Formula; Symmetry; System; Method; Remark; Result; experimental value
LuWF6; Fm-3m; lattice parameters set to ScWF6 values; PET-MAD-S 1.6 (machine-learned potential); -; "elastic tensor component C11 367.0 GPa; elastic tensor component C12 18.12 GPa; elastic tensor component C44 -2.08 GPa"; -
SrNiSO6; P312; +0.5% biaxial strain in the (0001) plane; r2SCAN; -; calculated VBM–CBM gap 1.50 eV; -
C2HgN2Se2; P21/c; -3% uniaxial strain along [010]; HSEsol; -; calculated lowest direct band-gap energy E_dir 3.259 eV; -
HfS2; -; 2D form; LDA; -; CBM depth below vacuum 5.41 eV; -
Mg4PtPd2Ag; R-3m; -; PET-OMat-S (machine-learned potential); -; ΔE_f -0.63 eV atom⁻¹; -
Pb3ZnSnS5; R3m; -; HSE06; -; ΔE_f -0.48 eV atom⁻¹; -
Cd2Hg3ZnSe6; Cm; at 4 gigapascals; HSE06; -; calculated lowest direct band-gap energy E_dir 0.783 eV; -
TiNi7; P-6m2; -; MEAM (force field); -; lowest q = 0 optical phonon frequency ν_opt (minus sign if imaginary) 138.0 1/cm; -
TaW3SSe7; P3m1; ε_[11-20] = -1.5%, uniaxial; GFN1-xTB (tight binding); -; V/N 18.2 Å³/atom; -
In3AlP4; R-3m; +3% uniaxial strain along [0001]; HSE06; -; calculated VBM–CBM gap 0.00 eV; In3AlP4 (alloy, P63mc): band gap 2.05 eV (nanostructure, 300 K, cathodoluminescence)
Mn4P3; C2/m; at 12 gigapascals; r2SCAN; -; calculated VBM–CBM gap 0.00 eV; -
molybdite (MoO3); -; (100) plane strained biaxially by +1.6%; r2SCAN+rVV10; -; calculated VBM–CBM gap 2.47 eV; unstrained MoO3 (orthorhombic alpha-MoO3, Pnma): band gap 3.2 eV
TaIr3Al2; P4/mmm; at 20 gigapascals; TASK; -; density of states within about 0.2 eV of the Fermi energy 0.224 states/eV per atom; -
ZrSiC2; Pmm2; -; MACE-MPA-0 (machine-learned potential); -; V/N 12.0 Å³/atom; -
Ba2BiTaO6; Pmm2; -; PBEsol; -; "unit-cell parameter a 4.050 Å; b-axis length 7.961 Å; c-axis lattice parameter 5.386 Å; density 7.273 g/cm^3; mean nearest-neighbour (NN) spacing 2.124 Å"; -
TlMgSbBr6; P-31c; -; MS2; -; hole effective mass m_h* harmonically averaged over directions 1.242 m_0; -
Zr3W3C5; Cm; -2% biaxial strain in the (001) plane; rev-vdW-DF2; -; "density of states within about 0.4 eV of the Fermi energy 0.364 states/eV per atom; total energy per atom referenced to zero strain 14.54 meV atom⁻¹; average of the two in-plane principal stresses (tension taken as positive) -9.503 GPa"; -
NbVInC; P-3m1; -; HSE06; without LO-TO splitting; highest Γ-point phonon frequency 684 1/cm; -
Cu3AsTe4; Pmn21; -; PET-MAD-S 1.6 (machine-learned potential); -; "Hill-averaged shear modulus G_H 19.47 GPa; Young's modulus (Voigt–Reuss–Hill average) 51.98 GPa; polycrystalline Poisson's ratio ν (Hill average) 0.335; longitudinal sound velocity v_l (polycrystalline) 3.604 km s⁻¹; aggregate shear-wave velocity V_S 1.795 km s⁻¹; Debye temperature (elastic) 200.7 K"; -
KRhS2; R3m; -; PBEsol; doubtful; "mean clamped-ion dielectric constant 10.04; isotropically averaged refractive index n(λ → ∞) 3.169"; -
Mo2CoPtAl8; R3; (10-10) plane strained biaxially by -4.5%; EAM (force field); -; "total energy per atom referenced to zero strain 25.53 meV atom⁻¹; average of the two in-plane principal stresses (tension taken as positive) -5.037 GPa"; -
NiTe5; Cmmm; -; PET-OMat-S (machine-learned potential); -; lowest q = 0 optical phonon frequency ν_opt (minus sign if imaginary) -35.64 1/cm; -
ZrW2MoSi4; C2/m; -; vdW-DF-cx; doubtful: it includes the strain energy of another functional's geometry; ΔE_f -0.05 eV atom⁻¹; -
Sn5Te6; R-3m; -; MACE-MPA-0 (machine-learned potential); doubtful: it includes the strain energy of another functional's geometry; ΔE_f -0.29 eV atom⁻¹; -
Ti3SbO2; P-3m1; -; HSE06; -; V/N 12.6 Å³/atom; -
C5H6IN3O2; P212121; at 0.5 gigapascals; MN12-SX; -; calculated lowest direct band-gap energy E_dir 2.536 eV; C5H6IN3O2 (P212121) at ambient pressure: optical gap 2.53 eV (UV-Vis transmission cutoff)
Ir2Pt7; P-31m; -; SevenNet-0 (machine-learned potential); -; V/N 15.5 Å³/atom; -
Fe7Pt2Pd5; P4/mmm; -; AM05; -; magnetization M 1.64 μB/atom; -
ScHfAu4Si2; Amm2; on the lattice of ScHfPt4Si2; r2SCAN; -; calculated VBM–CBM gap 0.00 eV; -
Cs2IrCl4IBr; I4mm; -; r2SCAN; -; V/N 32.5 Å³/atom; -
Ta2MoS5Se; Cm; strained +3% in shear between [100] and [010]; r2SCAN+D3(BJ)-ATM+SOC; -; density of states within about 0.2 eV of the Fermi energy 0.579 states/eV per atom; -
keatite (SiO2); P43212; +1.2% shear strain between [001] and [110]; r2SCAN; -; effective mass of electrons 0.53 m_0; SiO2 (amorphous): electron mass 0.5 m_e (film, tunnelling effective mass, thermally grown thin oxide, Fowler-Nordheim tunnelling)